Simulation summary

Formula	Symmetry	Functional	Remark	Result	expt.
vacancy-ordered double perovskite thallium zirconium chloride	No. 225	the Bethe-Salpeter equation (on r²SCAN's bands)	-	BSE binding energy of the lowest singlet exciton 1.223 eV; energy of the first bright exciton relative to the lowest singlet exciton 300 meV; total oscillator strength f_tot of the first bright exciton 1.90 per nm³; first bright exciton's oscillator strength in its most strongly absorbed polarisation 1.9 per nm³; E(S1) − E(T1) 190.0 meV	-
enargite-type copper selenophosphate	-	HSE06	-	calculated band-gap energy 1.26 eV	band gap = 1.35 eV (optical band gap)
triclinic potassium tricyanomethanide	No. 2	r²SCAN	without LO-TO splitting	highest-frequency Γ mode without LO–TO splitting 2287 cm-1	-
chalcopyrite copper indium sulfide	No. 122	DD-r²SCANH with spin-orbit coupling	-	calculated band-gap energy 1.05 eV	band gap = 1.5 eV (optical absorption and thermoreflectance)
monoclinic KTlO	No. 12	DD-r²SCANH with spin-orbit coupling	-	energy by which the lowest direct gap exceeds the band gap with the DD-r2SCANH functional 0.66 eV	-
3R-silver nickelate	-	PBE	-	maximum atomic magnetic moment μ_max 0.67 Bohr magnetons; magnetisation μ0M 0.00 T; magnitude of the spin polarisation of the Fermi-level density of states 0.0 %; energy by which FM order is favored over the best competing order -6 meV per magnetic atom	AgNiO2 (2H hexagonal, charge-ordered sqrt3 x sqrt3 cell, P6322): ordered moment = 1.522 μB (for Ni, 4 K, neutron powder diffraction)
orthorhombic YPdIn2	No. 63	r²SCAN	-	ΔEf -0.76 eV per atom	-
BaC6	P6/mmm	PBEsol	-	average volume per atom 12.1 Å³ per atom	-